{"compound": "Au2In3", "space_group": "P63/mmc", "method": "mBEEF", "volume [Å³/atom]": 22.8}
{"compound": "La3Pd2Sn4", "space_group": "C2/m", "method": "PBEsol", "volume [Å³/atom]": 25.7}
{"compound": "NiAu8", "space_group": "I4/mmm", "method": "MACE-MPA-0 (machine-learned potential)", "volume [Å³/atom]": 17.3}
{"compound": "Mg8AuAl2", "space_group": "Immm", "method": "MACE-MPA-0 (machine-learned potential)", "volume [Å³/atom]": 20.9}
{"compound": "ZrHf2Se5S", "space_group": "Cm", "method": "rev-vdW-DF2", "volume [Å³/atom]": 24.5}
{"compound": "B1 niobium monocarbide", "method": "MACE-MPA-0 (machine-learned potential)", "volume [Å³/atom]": 11.4, "measured": "volume = 11.16 Å³/atom (diffraction)"}
{"compound": "Y4ZnGa3", "space_group": "Imm2", "method": "PET-OMAD-S (machine-learned potential)", "volume [Å³/atom]": 23.1}
{"compound": "MnFe2CoPt2", "space_group": "P4mm", "method": "MACE-MPA-0 (machine-learned potential)", "volume [Å³/atom]": 13.1}
{"compound": "La3Rh2InGa2", "space_group": "Amm2", "method": "r2SCAN", "volume [Å³/atom]": 24.2}
{"compound": "sulfur", "space_group": "P3221", "method": "rVV10", "remark": "doubtful: it relaxed to a cell whose proportions differ from the given one's by over 8%", "volume [Å³/atom]": 24.2, "measured": "S (Fddd): volume = 25.52 Å³/atom (diffraction)"}
{"compound": "B1 yttrium monoselenide", "method": "PET-OMAD-S (machine-learned potential)", "volume [Å³/atom]": 23.0, "measured": "volume = 23.76 Å³/atom (diffraction)"}
{"compound": "Bi2S2Se", "space_group": "Immm", "method": "PBEsol", "volume [Å³/atom]": 29.4}